DFT results

Li/Sc co-doped rocksalt ZnO with 25% Li and 25% Sc on the cation sites, unstressed, disorder represented by a single Zn24Li12Sc12O48 quasirandom cell by r²SCAN (remark: not checked against measurements) -> lattice constant a 4.290 angstrom
NbRh3 in Pm-3m by RPBE -> a 3.9135 angstrom; vs expt.: a = 3.865 Å (L1_2)
ZB GaN:Mg,O (8.33% of cations replaced by Mg, 8.33% of anions by O), unstressed, disorder represented by a single Ga44Mg4N44O4 quasirandom cell by r2SCAN+rVV10 (remark: not checked against measurements) -> lattice constant a 4.501 angstrom
wurtzite GaN doped with 33.3% Gd on the cation sites, (0001) film, -3% epitaxial strain, one Ga32Gd16N48 SQS supercell by DFT-LDA (remark: not checked against measurements) -> lattice constant a 3.272 angstrom, c lattice parameter 5.465 angstrom
aluminum nitride in P63mc, wurtzite, at a fixed hydrostatic pressure of 4 GPa by r²SCAN -> a 3.087 angstrom, unit-cell parameter c 4.942 angstrom
180° DW on (10-10) in wurtzite-type Ga0.815Sc0.185N, zigzag inversion domain boundary (IDB*), single random configuration of 216 sites by r2SCAN+rVV10 -> lattice parameter a of a single domain 3.242 angstrom, unit-cell edge c of a single domain 5.199 angstrom
polar Pca2₁ Hf0.5Zr0.5O2 containing Cr on 12.5% of cation sites together with compensating O-site vacancies on 3.12% of O sites, unstressed, disorder represented by a single Hf14Zr14Cr4O62 quasirandom cell by DFT-LDA (remark: not checked against measurements) -> lattice constant a 5.173 angstrom, unit-cell edge b 4.970 angstrom, c lattice parameter 4.992 angstrom
NbRhSi in Pnma, cell setting with b < a < c by r²SCAN -> a 6.412 angstrom, unit-cell edge length b 3.748 angstrom, unit-cell parameter c 7.306 angstrom; vs expt.: a = 6.376, b = 3.743, c = 7.283 Å (on the paper's own axes)
nonpolar layered hexagonal AlN in which the layers are held flat, calcium substitutes for 18.8% of the cations and 6.25% of the nitrogen sites are left empty to compensate, unstressed, disorder represented by a single Al39Ca9N45 quasirandom cell by DFT-LDA (remark: not checked against measurements) -> lattice constant a 3.364 angstrom, c lattice parameter 4.325 angstrom
ferroelectric Pca21-phase HfO2 with uncompensated V_O (3.12% of O sites), (001)-oriented film, 0% biaxial strain, Hf32O62 supercell by GGA-PBEsol (remark: not checked against measurements) -> lattice constant a 5.227 angstrom, unit-cell edge b 5.014 angstrom, c lattice parameter 5.023 angstrom
B2 AuMg by r²SCAN -> a 3.271 angstrom; vs expt.: a = 3.26 Å (CsCl type)
wurtzite GaN co-doped with Mg (4.17% of cation sites) and Zr (4.17% of cation sites), unstressed, disorder represented by a single Ga44Mg2Zr2N48 quasirandom cell by r²SCAN (remark: not checked against measurements) -> lattice constant a 3.209 angstrom, c lattice parameter 5.200 angstrom
H4Ti2Zr in Fd-3m by r²SCAN -> a 8.126 angstrom
Sc,Ta-codoped polar orthorhombic HfO2 (Pca2₁) with 12.5% Sc and 12.5% Ta on the cation sites, unstressed, disorder represented by a single Hf24Sc4Ta4O64 quasirandom cell by GGA-PBEsol (remark: not checked against measurements) -> lattice constant a 5.211 angstrom, unit-cell edge b 4.993 angstrom, c lattice parameter 5.024 angstrom
wurtzite AlN co-doped with Ca (8.33% of cation sites) and Hf (8.33% of cation sites), (0001) film, +2% epitaxial strain, one Al40Ca4Hf4N48 SQS supercell by GGA-PBEsol (remark: not checked against measurements) -> lattice constant a 3.275 angstrom, c lattice parameter 4.951 angstrom
wurtzite GaN doped with 8.33% Y on the cation sites, (0001) film, -1% epitaxial strain, one Ga44Y4N48 SQS supercell by r2SCAN+rVV10 (remark: not checked against measurements) -> lattice constant a 3.199 angstrom, c lattice parameter 5.245 angstrom